Ta3Cr3N4 (P4mm), constrained to the Ta3W3N4 lattice | PBEsol (remark: doubtful) | net magnetic moment μ 0.11 Bohr magnetons per atom
Pd4FePt3 (I4/mmm), constrained to the Ni4FePt3 lattice | PW91 | net magnetic moment μ 0.54 Bohr magnetons per atom
CdCoS2 (R3m) | optB88-vdW | net magnetic moment μ 0.54 Bohr magnetons per atom
RbNa2NiF5 (P4/mbm) | r2SCAN | net magnetic moment μ 0.22 Bohr magnetons per atom
Ba5V4AgO15 (R-3m) | r2SCAN | net magnetic moment μ 0.04 Bohr magnetons per atom
alpha-quartz-type FePO4 (P3_121), ε_biax = -1.5% in the (11-20) plane | SCAN (remark: not the ground state) | net magnetic moment μ 0.83 Bohr magnetons per atom
LaTiFe4Si4 (C2/m) | PBEsol | net magnetic moment μ 0.04 Bohr magnetons per atom
EuTiO3 (Pm-3m), +2% uniaxial strain along [110], other dimensions held | PBE | net magnetic moment μ 1.37 Bohr magnetons per atom; vs measured: unstrained EuTiO3 (perovskite, slightly tetragonal at low temperature, I4/mcm): saturation moment per atom = 1.346 μB (powder, SQUID magnetometry)
CoTi2O4 (Fd-3m), constrained to the CoCr2O4 lattice | PBEsol | net magnetic moment μ 0.21 Bohr magnetons per atom
Ag3Mo (Fm-3m) | PBE (remark: not the ground state) | net magnetic moment μ 0.21 Bohr magnetons per atom
HfMn6Sn6 (P6/mmm) | r2SCAN | net magnetic moment μ 1.08 Bohr magnetons per atom
K2ReCl3Br3 (R3m), +4.5% shear strain between [0001] and [1-100] | PBEsol | net magnetic moment μ 0.33 Bohr magnetons per atom
cuprokalininite (CuCr2S4) | PBE | net magnetic moment μ 0.72 Bohr magnetons per atom; vs measured: saturation moment per atom = 0.657 μB (spinel, 4.5 K)
Heusler Co2MnTi (Fm-3m) | PBE | net magnetic moment μ 1.23 Bohr magnetons per atom
HfVSe2Te2, sheet, +1% uniaxial strain along a shortest lattice vector | PBEsol | net magnetic moment μ 0.23 Bohr magnetons per atom
Nb2MnCo3 (P6_3/mmc) | r2SCAN | net magnetic moment μ 1.05 Bohr magnetons per atom
NiBi2S2Te2, 2D sheet | PW91 | net magnetic moment μ 0.28 Bohr magnetons per atom
CaFeSi2O6 hedenbergite, uniaxially strained by -2.25% along [001] | PBEsol+U | net magnetic moment μ 0.40 Bohr magnetons per atom
RhCo7 (Fmmm) | r2SCAN | net magnetic moment μ 1.74 Bohr magnetons per atom
BaMnSb2 (I4/mmm), +2.4% biaxial strain in the (001) plane, other dimensions held | PBE (remark: not the ground state) | net magnetic moment μ 1.09 Bohr magnetons per atom
TaNbCo4 (F-43m) | PBEsol | net magnetic moment μ 0.12 Bohr magnetons per atom
Cr3ZnInO8 (P6_3mc) | PBE+U | net magnetic moment μ 0.54 Bohr magnetons per atom
Fe3CoNi8 (Pmmm) | PBE | net magnetic moment μ 1.21 Bohr magnetons per atom
Fe4Co3Ni (I4/mmm) | r2SCAN | net magnetic moment μ 2.31 Bohr magnetons per atom
pyrophanite (MnTiO3) (R-3), [1-100]–[11-20] shear strain: +3.38% | LDA | net magnetic moment μ 0.00 Bohr magnetons per atom
FeIrPtNi (P2/m) | LDA (remark: not the ground state) | net magnetic moment μ 0.90 Bohr magnetons per atom
Cu2O3 (Pn-3m), constrained to the Ag2O3 lattice | LDA | net magnetic moment μ 0.00 Bohr magnetons per atom
alpha-MnTe (P6_3/mmc), ε_biax = +0.8% in the (0001) plane | LDA | net magnetic moment μ 0.00 Bohr magnetons per atom
Sr2NiTl2O6 (I4/mmm) | PBE+U | net magnetic moment μ 0.00 Bohr magnetons per atom
Ti3CrMo2N6 (P-6), ε_biax = -1.5% in the (0001) plane | RPBE | net magnetic moment μ 0.03 Bohr magnetons per atom
perovskite KNiF3 | PBE | net magnetic moment μ 0.00 Bohr magnetons per atom
Mn2NF (R-3m) | HSEsol (remark: not the ground state) | net magnetic moment μ 2.12 Bohr magnetons per atom